DFT results

Task: estimate the PET-MAD-S 1.6 (machine-learned potential) result for InGa5P6 (space group Cm).
Answer: incompressibility 77 GPa

Task: estimate the GFN1-xTB (tight binding) result for In<sub>2</sub>AlP<sub>2</sub>As (space group P3m1, no. 156).
Answer: elastic stiffness coefficient c<sub>44</sub> 16.83 GPa, Hill-averaged Poisson ratio 0.347, empirically predicted hardness H<sub>V</sub> 3.224 GPa, aggregate compressional wave velocity V<sub>P</sub> 4.550 km s⁻¹, isotropic aggregate V<sub>S</sub> 2.204 km s⁻¹ and Debye temperature from elastic constants 253.0 K

Task: estimate the PET-OMat-S (machine-learned potential) result for ordered Mo<sub>5</sub>Ge<sub>1.5</sub>Si<sub>1.5</sub> (space group Fmm2, no. 42).
Answer: Hill shear modulus 105.4 GPa, Young's modulus E in the Hill approximation 272.0 GPa, Hill-averaged Poisson ratio 0.291, aggregate compressional wave velocity V<sub>P</sub> 6.365 km s⁻¹, isotropic aggregate V<sub>S</sub> 3.458 km s⁻¹ and Debye temperature from elastic constants 467.2 K

Q: What does DFT (PBEsol) give for trirutile ZnTa<sub>2</sub>O<sub>6</sub>?
A: The volumetric mass density is 8.416 g/cm3, the average distance from each atom to its closest neighbor is 1.994 Å, the a-axis length is 4.747 Å, the unit-cell edge length c is 9.162 Å and the average Zn-site bond length (6 nearest neighbors) is 2.108 Å.

Task: estimate the r²SCAN+D4 result for Cs<sub>2</sub>Te (space group Fm-3m, no. 225).
Answer: incompressibility 12 GPa

Q: What does DFT (PBEsol) give for NbTa2Ge2Si4 (space group C2)?
A: The density of states within about 0.2 eV of the Fermi energy is 0.366 states/eV per atom.

Task: estimate the DFT (PBEsol) result for Sr2Ir2O5 (space group P4/mmm) (remark: doubtful).
Answer: density of states within about 0.2 eV of the Fermi energy 0.650 states/eV per atom

Task: estimate the HSE03 result for half-Heusler TaFeSb (space group F-43m, no. 216).
Answer: calculated band-gap energy 1.44 eV
Experimentally, TaFeSb (F-43m) has a band gap of 0.53 eV (room-temperature FTIR reflectance).